DFT results

compound  space group  case  theory  remark  calculated electronic band gap [eV]  expt.
hexagonal La6GaSb2  P-62m  (10-10) surface, t_film = 14.7 Å  HSE  -  0.00  -
hexagonal Zr3IrGa5  P-62m  (10-10) surface, t_film = 5.7 Å  HSE  -  0.00  -
orthorhombic ordered Mg0.5Cd0.5Te  Fdd2  -  r²SCAN  -  2.10  -
Au8Ag3Al2  Cmmm  (010) surface, 7.5 Å film  HSE  -  0.00  -
Y3Pt2Ni  -  (110)-oriented slab, thickness ≈ 12 Å, indexed as {110} in the underlying cubic cell  GGA-PBEsol  -  0.00  -
Co2PtSi2  -  (100) film, about 13 Å thick (on the ordered crystal's own axes)  HISS  -  0.00  -
Pt2SSe3  P21/m  sheet, 1 layer  HSE06+D3(BJ)  -  2.05  -
zinc-blende AlAs  F-43m  (110) surface, 6.0 Å film  GGA-PBEsol  -  0.23  bulk AlAs (F-43m): band gap = 2.16 eV
cubic Rb2LiHgF6  Fm-3m  -  LDA  -  0.00  -
tetragonal La4Ag3Sn  I4/mmm  (1 0 0) surface, t_film = 10.8 Å  HSE  -  0.00  -
Mn2Ga5  -  (100) film, about 9 Å thick, with Al for the outermost Ga  HSE  -  0.00  -
monoclinic wolframite-type copper tungstate  -  -  HSEsol  not the ground state  2.98  CuWO4 (phase not stated): band gap = 2.3 eV (approximate, n-type)
Cr3W2  C2/m  -  HSE  -  0.00  -
La2PdGa10  -  (101)-oriented slab, about 13 Å thick, orientation given in the ordered crystal's axes, with indium in place of the outermost gallium  HSE  -  0.00  -
monoclinic Ac4Se2TeSH4  C2/m  -  CAM-B3LYP  -  6.26  -
tetragonal BaMgGe  P4/nmm  -  optB88-vdW  -  0.00  -
monoclinic Al5NAs4  Cm  (0 1 0) surface, t_film = 7.7 Å  GGA-PBEsol  -  1.23  -
LaYSeS  R3m  -  HSE  -  0.00  -
monoclinic Sc8RuCu2  C2/m  (1 1 0) surface, t_film = 4.5 Å  GGA-PBEsol  -  0.00  -
tetragonal TiRh2Si  I4/mmm  -  HSE12s+SOC  -  0.00  -
cubic BeZn3S4  P-43m  -  DD-RSH-CAM  -  4.60  -
NaAcPo2  R-3m  (10-10) surface, 8.3 Å film  HSEsol  -  1.65  -
cubic CuIn2  Fm-3m  -  LDA  -  0.00  -
orthorhombic ordered ZrS0.5Se1.5  Pmn21  isolated sheet, 1-layer slab  HSEsol  -  1.18  -
Mn2CrCGe  I4/mcm  (100) surface, 7.8 Å film  HSE  -  0.00  -
rhombohedral W4Ni9  R-3m  -  HSE  -  0.00  -
rhombohedral Ag6Cu  R-3  (11-20) surface, t_film = 11.2 Å  HSE12  -  0.00  -
monoclinic Sr2GaTe4  P21/m  -  HSE  -  0.00  -
hexagonal YNi6Ge6  P6/mmm  -  HSE  -  0.00  -
Mg4PtPdGe2  -  (11-20)-oriented slab, roughly 9 Å in thickness, outermost Mg sites occupied by Cd  HSE  -  0.00  -
monoclinic Pd4Au3Sn2  C2/m  (1 0 0) surface, t_film = 8.4 Å  HSE  -  0.00  -
orthorhombic Co2Cu4AgAl  Pmm2  -  BEEF-vdW  -  0.00  -